{"compound": "Ag2MoI4O14", "space_group": "C2/c, No. 15", "method": "AM05", "lattice constant a [Å]": 12.378, "lattice constant b [Å]": 5.753, "lattice constant c [Å]": 17.474, "cell angle β [degrees]": 98.43}
{"compound": "OsSb2 (osmium diantimonide)", "space_group": "Pnnm, No. 58", "method": "DFT (PBEsol)", "lattice constant a [Å]": 5.954, "lattice constant b [Å]": 6.688, "lattice constant c [Å]": 3.205, "measured": "a = 5.912, c = 3.196 Å (on the paper's own axes)"}
{"compound": "zircon-type yttrium chromate(V)", "method": "r2SCAN+rVV10", "lattice constant a [Å]": 7.088, "lattice constant c [Å]": 6.233, "measured": "a = 7.089, c = 6.281 Å (zircon, 300 K, powder XRD)"}
{"compound": "RhGa3", "space_group": "P42/mnm, No. 136", "method": "SCAN", "lattice constant a [Å]": 6.444, "lattice constant c [Å]": 6.574, "measured": "a = 6.481, c = 6.527 Å (powder XRD)"}
{"compound": "γ-titanium monoaluminide", "method": "BLYP", "lattice constant a [Å]": 2.845, "lattice constant c [Å]": 4.123, "measured": "TiAl (tetragonal P4/mmm): a = 2.826, c = 4.074 Å (phase in multiphase Dy-doped Ti-Al alloy, XRD Rietveld refinement)"}
{"compound": "KClO4 (perchlorate of potash)", "space_group": "Pnma, No. 62", "method": "r2SCAN+rVV10", "lattice constant a [Å]": 8.676, "lattice constant b [Å]": 5.550, "lattice constant c [Å]": 7.136, "measured": "a = 8.768, b = 5.624, c = 7.204 Å (120 K, diffraction, on the paper's own axes)"}
{"compound": "Cr3Si-type V3Ge", "method": "PBE0", "lattice constant a [Å]": 4.736, "measured": "a = 4.775 Å (diffraction)"}
{"compound": "CaCuP2O7", "space_group": "P21/c", "method": "r2SCAN0", "lattice constant a [Å]": 5.198, "lattice constant b [Å]": 8.018, "lattice constant c [Å]": 13.226, "cell angle β [degrees]": 111.51}
{"compound": "CsCl-type RuGa", "method": "HSE06 hybrid DFT", "lattice constant a [Å]": 2.992, "measured": "a = 3.01 Å (diffraction)"}
{"compound": "CsGdCdSe3", "space_group": "Cmcm", "method": "BEEF-vdW", "lattice constant a [Å]": 4.382, "lattice constant b [Å]": 16.402, "lattice constant c [Å]": 11.390, "measured": "a = 4.278, b = 15.832, c = 11.155 Å (153 K, diffraction, on the paper's own axes)"}
{"compound": "sillenite bismuth silicon oxide", "method": "r2SCAN+D3", "lattice constant a [Å]": 10.082, "measured": "a = 10.104 Å (cubic, 296 K)"}
{"compound": "TlAgTe2", "space_group": "I-4m2, No. 119", "method": "HSE06+D3", "lattice constant a [Å]": 3.406, "lattice constant c [Å]": 18.748, "measured": "a = 3.92, c = 15.22 Å (diffraction)"}
{"compound": "rhombohedral elemental antimony", "method": "HSE06+D3", "lattice constant a [Å]": 4.256, "lattice constant c [Å]": 10.944, "measured": "a = 4.307, c = 11.273 Å (A7, 299 K)"}
{"compound": "chalcopyrite silver gallium diselenide", "method": "r2SCAN+rVV10", "lattice constant a [Å]": 5.989, "lattice constant c [Å]": 10.919, "measured": "a = 5.985, c = 10.9 Å (chalcopyrite, 298 K)"}
{"compound": "A15 trimolybdenum silicide", "method": "PBE+D3", "lattice constant a [Å]": 4.857, "measured": "a = 4.886 Å (diffraction)"}
{"compound": "TlAsS2", "space_group": "P21/c, No. 14", "method": "RPBE", "remark": "it relaxed far from the starting structure", "lattice constant a [Å]": 6.759, "lattice constant b [Å]": 12.055, "lattice constant c [Å]": 15.883, "cell angle β [degrees]": 111.72}
{"compound": "Bi2O2Se", "space_group": "I4/mmm", "method": "rev-vdW-DF2", "lattice constant a [Å]": 3.907, "lattice constant c [Å]": 12.289, "measured": "a = 3.886, c = 12.207 Å (high-resolution X-ray diffraction)"}
{"compound": "RbTiO(PO4) (RTP)", "space_group": "Pna21, No. 33", "method": "optB88-vdW", "lattice constant a [Å]": 13.024, "lattice constant b [Å]": 6.545, "lattice constant c [Å]": 10.577, "measured": "a = 12.963, b = 6.503, c = 10.562 Å (293 K, diffraction, on the paper's own axes)"}
{"compound": "RbSb", "space_group": "P212121", "method": "DFT-LDA", "lattice constant a [Å]": 7.056, "lattice constant b [Å]": 7.132, "lattice constant c [Å]": 12.455, "measured": "a = 7.315, b = 7.197, c = 12.815 Å (on the paper's own axes)"}
{"compound": "CoPt3", "space_group": "Pm-3m, No. 221", "method": "DFT (PBE)", "lattice constant a [Å]": 3.886, "measured": "a = 3.831 Å (Cu3Au (L1_2) type, ordered at 700 C)"}
{"compound": "clathrate-I Ba4Au3Ge20", "method": "r2SCAN+D4", "lattice constant a [Å]": 10.801, "measured": "a = 10.799 Å (diffraction)"}
{"compound": "Rb2Cu2TiS4", "space_group": "P42/mcm, No. 132", "method": "HSEsol", "lattice constant a [Å]": 5.560, "lattice constant c [Å]": 13.109, "measured": "a = 5.605, c = 13.154 Å (153 K, X-ray diffraction)"}
{"compound": "orthorhombic molybdic oxide", "method": "BEEF-vdW", "lattice constant a [Å]": 15.521, "lattice constant b [Å]": 3.677, "lattice constant c [Å]": 4.027, "measured": "a = 13.86, b = 3.697, c = 3.962 Å (diffraction, on the paper's own axes)"}
{"compound": "TlCr5Se8", "space_group": "C2/m", "method": "r2SCAN+D4", "lattice constant a [Å]": 18.806, "lattice constant b [Å]": 3.675, "lattice constant c [Å]": 9.088, "cell angle β [degrees]": 104.77, "measured": "a = 18.699, b = 3.594, c = 8.942 Å (diffraction, on the paper's own axes)"}